formula & space group & case & theory & remark & result & experiment \\
\hline
rhombohedral Cd2AsI & R3m & - & DFT-PBE & doubtful: it includes the strain energy of another functional's geometry & formation energy from the elements -0.31 eV/atom & - \\
NiAs-type CrSb & P63/mmc & (10-10) surface, 13.7 Å film & WC & - & calculated E_gap 0.00 eV & bulk CrSb (P63/mmc): band gap 0 eV (metallic, no gap) \\
AlN & F-43m & Cd substituting for Al, 1 in 27 & DFT-r2SCAN & - & lattice parameter along the a axis 4.393 Å; ⟨d_NN⟩ (dopant site, 4-fold coordination) 2.153 Å; relative change in volume per atom 1.760 % & - \\
hexagonal TaBaS3 & P63/mmc & - & DFT-r2SCAN & - & lattice parameter along the a axis 6.923 Å; c 5.700 Å & a = 6.846, c = 5.744 Å (X-ray diffraction) \\
orthorhombic MnCoCTe(100) slab & Pmn21 & 8.8 Å film & DFT-r2SCAN & - & near-Fermi-level density of states (DOS, window half-width ≈ 0.2 eV) 0.423 states/eV per atom; electron spin polarization in an energy window around E_F -5.48 %; max. atomic spin moment m_s 2.468 μ_B & - \\
hexagonal titanium orthosilicate & P-6m2 & neutral oxygen monovacancy (next to 2 Si), 36-atom cell, from the pure elements & MACE-MPA-0 (machine-learned potential) & - & defect formation energy 5.49 eV & - \\
YNbO4 & P2/c & Lu substituting for Y, 1 in 4 & DFT-PBEsol & doubtful & substitution energy E_sub -0.13 eV & - \\
w-boron nitride & P63mc & neutral hydrogen in an interstitial position, 36-atom cell & DFT-r2SCAN & - & total spin moment per cell 1 μ_B; max. atomic spin moment m_s 0.368 μ_B & - \\
L12-ordered AgAu3 & - & cadmium on the silver site, 1 in 8 & DFT-r2SCAN & - & lattice parameter along the a axis 4.126 Å; ⟨d_NN⟩ (dopant site, 12-fold coordination) 2.929 Å; relative change in volume per atom 0.439 % & - \\
hexagonal GaRu3(0001) slab & P63/mmc & 8.6 Å film & LDA (VWN) & doubtful: it includes the strain energy of another functional's geometry & surface formation energy 2.13 J/m² & - \\
trigonal Ge5Si7 & P3m1 & neutral silicon monovacancy (site 4 of 7), 48-atom cell & DFT-PBE & doubtful & total spin moment per cell 0.222 μ_B; max. atomic spin moment m_s 0.014 μ_B & - \\
ZnCd7Te8 & P3m1 & - & bond-order (force field) & - & B_0 38 GPa & - \\
rhombohedral AlZnScO4(11-20) slab & R3m & 4.8 Å film & DFT (LDA) & - & IP 6.01 eV & - \\
orthorhombic titanium(II) selenide & Pnma & - & optB86b-vdW & doubtful: it includes the strain energy of another functional's geometry & formation energy from the elements -1.18 eV/atom & TiSe (phase not stated): formation enthalpy -222 kJ/mol, or -1.15 eV/atom (298.15 K, provisional value, uncertainty 42 kJ/mol, phase homogeneity range uncertain, calorimetry) \\
tetragonal Mo10WTa & I4/mmm & - & PBE+SOC & - & near-Fermi-level density of states (DOS, window half-width ≈ 0.4 eV) 0.578 states/eV per atom & - \\
SnGeSe2 & Pmc21 & sheet, 1 layer & rev-vdW-DF2 & - & cleavage energy 0.51 J/m² & - \\
hexagonal Li2Ba2CS & P-6m2 & neutral carbon monovacancy, 24-atom cell & DFT-PBEsol & doubtful: the moment doesn't fit the electron count, so bands are partly filled on this k-mesh & total spin moment per cell 1.435 μ_B; max. atomic spin moment m_s 0.026 μ_B & - \\
PtO2 & P63mc & sheet, 5 layers & PBE0@PBE & - & calculated E_gap 3.60 eV & PtO2 (P-3m1): band gap 1.3 eV (film, optical) \\
In3P2Sb & P3m1 & neutral P-on-In antisite (next to 4 P), 24-atom cell, from the pure elements & DFT-PBEsol & - & defect formation energy 1.99 eV & - \\
NiAl5 & C2/m & (100) surface, 6.7 Å film & MEAM (force field) & - & surface formation energy 0.55 J/m² & - \\
PtNiGa2 & P4/mmm & (110) surface, 8.5 Å film & DFT-PBEsol & - & surface formation energy 0.95 J/m² & - \\
Ga2NAs & - & thin film exposing the (11-20) face, about 7 Å thick (on the ordered crystal's own axes), with P for the outermost As & WC & - & electron affinity χ 4.44 eV & - \\
monoclinic Sn4VS10 & C2/m & two-dimensional structure, 2 layers & DFT (LDA) & doubtful: the cells may differ in a second way, such as a distortion that only some of them made, so their differences needn't come from the stated change & calculated E_gap 0.00 eV & - \\
orthorhombic yttrium monoaluminate & Imma & neutral yttrium monovacancy, 40-atom cell, from the pure elements & DFT-PBEsol & - & defect formation energy 12.86 eV & - \\